At the HSE06 level, Br1 F2 I1 Pb2 (P4mm) shows a theoretical electronic band gap of 3.00 eV.
At the r²SCAN level, PaO2F (Pnma) shows a theoretical electronic band gap of 2.64 eV.
According to an optimally tuned hybrid with spin-orbit coupling, anti-CdCl2-type dicesium oxide has a theoretical electronic band gap of 2.63 eV. Measurements on it find a band gap of 2.0 eV.
At the HSE06 level, In1 La1 S2 (R-3m) shows a theoretical electronic band gap of 1.97 eV.
At the HSE06 level, Sb1 Si9 (R3m) shows a theoretical electronic band gap of 0.93 eV.
According to r2SCAN+U, Cs2ScVF6 (I4/mmm) has a theoretical electronic band gap of 2.02 eV.
According to HSEsol, Cd1 Ge1 Li2 Se4 (Pmn2<sub>1</sub>) has a theoretical electronic band gap of 2.47 eV. As measured, Cd1 Ge1 Li2 Se4 (orthorhombic) has a band gap of 2.5 eV.
At the HSE06 level, Cd2 In1 O6 Ta1 (P2<sub>1</sub>/c) shows a theoretical electronic band gap of 3.77 eV.
At the HSE06 level, lead zirconate titanate 50/50 (R3m) shows a theoretical electronic band gap of 3.82 eV.
At the r²SCAN level, SrEuNBr (P2/m) shows a theoretical electronic band gap of 0.00 eV.
According to HSE06, LiTiVO5 (Aem2) has a theoretical electronic band gap of 3.93 eV.
At the HSE06 level, Ag2 Na1 P1 S4 (I-42m) shows a theoretical electronic band gap of 2.75 eV.
According to r²SCAN, ZrNi4B (P6/mmm) has a theoretical electronic band gap of 0.00 eV.
According to HSE06, Au1 I1 K6 O2 (Fm-3m) has a theoretical electronic band gap of 2.20 eV.
At the HSE06 level, Li2 O9 Yb8 (P-31m) shows a theoretical electronic band gap of 0.93 eV.
According to HSE06, Ag1 Br1 Hg1 S1 (P2/m) has a theoretical electronic band gap of 2.29 eV.
According to HSE06, SrCa2WO6 (Pc) has a theoretical electronic band gap of 4.72 eV.
According to HSE06, BiTaO4 (I41/amd) has a theoretical electronic band gap of 3.99 eV. In the lab, BiTaO4 (P-1) shows a band gap of 2.77 eV (powder, UV-visible diffuse reflectance).
At the HSE06 level, OsP3 (P-1) shows a theoretical electronic band gap of 1.90 eV.
At the r2SCAN+U level, LiNi2VO4 (P-1) shows a theoretical electronic band gap of 1.65 eV.
According to HSE06, Ag1 K3 O2 (R-3c) has a theoretical electronic band gap of 3.57 eV.
According to r²SCAN, As2 Ga2 La1 Ni4 (I4/mmm) has a theoretical electronic band gap of 0.00 eV.
At the HSE06 level, Cd1 K2 O2 (Pbcn) shows a theoretical electronic band gap of 2.78 eV.
According to HSE06, F1 S1 Tl3 (Pnma) has a theoretical electronic band gap of 1.13 eV.